Calculated properties

Compound & Space group & System & Functional & Result & measured \\
\hline
SrHg & Pm-3m & - & DFT (PBE) & theoretical density 7.402 g cm⁻³; mean nearest-neighbour distance 3.476 Å; a 4.014 Å; avg. NN distance at the Hg site (8 neighbors) 3.476 Å & a = 3.955 Å \\
SnCs$_2$I$_6$ double perovskite & - & +0.75% (001) biaxial strain & DFT (PBEsol) & theoretical density 4.914 g cm⁻³; mean nearest-neighbour distance 3.140 Å; shortest I–neighbor distance in the first coordination shell 2.869 Å; maximum distance from I to its first-shell neighbors 2.874 Å; out-of-plane strain normal to (001) -0.926 % & - \\
ZrSi3O8 & Cmmm & - & DFT (PBEsol) & theoretical density 4.638 g cm⁻³; mean nearest-neighbour distance 1.815 Å; a 6.024 Å; b 6.300 Å; lattice parameter c 5.726 Å; avg. NN distance at the Zr site (6 neighbors) 2.036 Å & - \\
Ir$_5$B$_4$ & P6$_3$/mmc, hexagonal & - & DFT (PBEsol) & theoretical density 16.88 g cm⁻³; mean nearest-neighbour distance 2.134 Å; a 3.498 Å; lattice parameter c 18.64 Å; mean distance between the Ir site and its first-shell neighbors 2.241 Å & - \\
HfO$_2$ & Pbca, orthorhombic & pressure: 8 GPa & DFT (PBE) & theoretical density 10.26 g cm⁻³; mean nearest-neighbour distance 2.081 Å; minimum Hf–neighbor distance d$_{min}$ 2.040 Å & HfO2 (phase not stated) at ambient pressure: density = 10.2 g/cm³ \\
B$_2$NAs & P-6m2, hexagonal & - & rev-vdW-DF2 & theoretical density 3.383 g cm⁻³; mean nearest-neighbour distance 1.766 Å; a 3.059 Å; avg. NN distance at the As site (3 neighbors) 1.766 Å & - \\
Hf$_2$PbSrO$_6$ & P4/mmm, tetragonal & - & DFT (PBE) & theoretical density 8.643 g cm⁻³; mean nearest-neighbour distance 2.246 Å; a 4.156 Å; lattice parameter c 8.317 Å; avg. NN distance at the Hf site (6 neighbors) 2.079 Å & - \\
GeSc$_2$S$_2$Te$_2$ & R3m, rhombohedral & pressure: 1.5 GPa & rVV10 & theoretical density 4.424 g cm⁻³; mean nearest-neighbour distance 2.666 Å; mean distance between the Sc site and its first-shell neighbors 2.964 Å & - \\
Al$_4$CoPt$_3$ & R3, rhombohedral & - & DFT (PBEsol) & theoretical density 11.28 g cm⁻³; mean nearest-neighbour distance 2.487 Å; a 6.808 Å; lattice parameter c 8.277 Å; avg. NN distance at the Co site (7 neighbors) 2.547 Å & - \\
Mg$_2$Sr$_2$Li$_2$O$_5$ & P-3m1, trigonal & - & DFT (PBE) & theoretical density 3.979 g cm⁻³; mean nearest-neighbour distance 2.227 Å; a 3.343 Å; lattice parameter c 13.70 Å; avg. NN distance at the Sr site (6 neighbors) 2.499 Å & - \\
CdS & P6$_3$mc, hexagonal & - & DFT (PBE) & theoretical density 4.584 g cm⁻³; mean nearest-neighbour distance 2.570 Å; a 4.201 Å; lattice parameter c 13.70 Å; avg. NN distance at the Cd site (4 neighbors) 2.571 Å & CdS (greenockite, hexagonal, P63mc): density = 4.82 g/cm³ \\
ZnCdGe$_4$O$_{10}$ & Amm2, orthorhombic & - & DFT (r2SCAN) & theoretical density 5.765 g cm⁻³; mean nearest-neighbour distance 1.855 Å; a 10.25 Å; b 3.356 Å; lattice parameter c 10.53 Å; avg. NN distance at the Ge site (6 neighbors) 1.979 Å & - \\